Calculated properties

According to GFN1-xTB (tight binding), Pb3PtSe2Te2 in Pm (remark: doubtful: it relaxed to a cell whose proportions differ from the given one's by over 8%) has a VRH shear modulus G of 28.60 GPa, a Hill-averaged Young's modulus of 75.44 GPa, a ν_VRH of 0.319, a polycrystalline longitudinal sound velocity of 3.324 km s⁻¹, a polycrystalline transverse sound velocity of 1.715 km s⁻¹ and a Θ_D (elastic) of 192.4 K.

According to PBEsol, ScInAl2O6 in R3 has a VRH shear modulus G of 98.04 GPa, a Hill-averaged Young's modulus of 253.7 GPa, an elastic stiffness constant C11 of 363.9 GPa, an elastic stiffness constant C12 of 164.2 GPa and an elastic stiffness constant C13 of 124.0 GPa.

According to PET-OMat-S (machine-learned potential), SnSi7Ge8 in Pm has a VRH shear modulus G of 48.14 GPa and a Hill-averaged Young's modulus of 116.8 GPa.

At the PET-OMAD-S (machine-learned potential) level, wurtzite gallium phosphide shows a VRH shear modulus G of 44.38 GPa, a Hill-averaged Young's modulus of 111.7 GPa, an elastic stiffness constant C11 of 141.3 GPa, an elastic stiffness constant C12 of 53.40 GPa, an elastic stiffness constant C13 of 34.93 GPa and an elastic stiffness constant C33 of 165.2 GPa. Experiment gives GaP (F-43m) a shear modulus of 55.3 GPa (isotropic average of measured elastic constants). Experiment gives GaP (zincblende, F-43m) a Young's modulus of 142.9 GPa (isotropic polycrystal average).

At the vdW-DF-cx level, gallium(II) sulfide in R-3m shows a VRH shear modulus G of 22.21 GPa, a Hill-averaged Young's modulus of 54.73 GPa, an elastic stiffness constant C11 of 103.0 GPa, an elastic stiffness constant C12 of 28.17 GPa and an elastic stiffness constant C13 of 10.59 GPa.

According to PET-OMAD-S (machine-learned potential), CdNa6I8 in Fm-3m has a VRH shear modulus G of 9.29 GPa, a Hill-averaged Young's modulus of 22.33 GPa, an elastic stiffness constant C11 of 29.86 GPa, an elastic stiffness constant C12 of 3.81 GPa, an elastic stiffness constant C44 of 7.38 GPa and a ν_VRH of 0.202.

At the PET-OMat-S (machine-learned potential) level, Hg2Re2O7 in Fd-3m shows a VRH shear modulus G of 83.55 GPa, a Hill-averaged Young's modulus of 215.9 GPa, an elastic stiffness constant C11 of 261.9 GPa, an elastic stiffness constant C12 of 128.4 GPa, an elastic stiffness constant C44 of 97.08 GPa and a ν_VRH of 0.292.

According to RPBE, zinc-blende mercury selenide has a VRH shear modulus G of 11.84 GPa, a Hill-averaged Young's modulus of 32.72 GPa and an elastic stiffness constant C44 of 19.49 GPa. In experiments on it, the shear modulus is 14.8 GPa (isotropic average of measured elastic constants) and the C44 is 22.01 GPa (300 K, 10 MHz ultrasonic pulse-echo).